Simulation summary

Ga4As3Sb [Cm] was studied in GFN1-xTB (tight binding), where its cell volume per atom equals 25.3 Å3/atom.

Pb3SO6 [Cmcm, No. 63] was studied in DFT (LDA), where its cell volume per atom equals 17.0 Å3/atom. Measurements on Pb3SO6 (P21/m) find a volume of 16.23 Å³/atom (diffraction).

Within DFT (PBEsol), AgLi3 [Fm-3m, No. 225] ((001) in-plane biaxial strain of +2.4%, no out-of-plane cell relaxation) is found to have an electronic density of states near the Fermi level (within about 0.2 eV) of 0.376 states/eV per atom, an average vF of 7.551 10⁵ m/s, a ΔE vs. the undeformed cell of 2.406 meV per atom and an average in-plane normal stress (+ tensile, − compressive) of 1.255 GPa.

Ni3PdFe2Mn2 [P4mm, No. 99] was studied in PET-OMat-S (machine-learned potential), where its cell volume per atom equals 12.4 Å3/atom.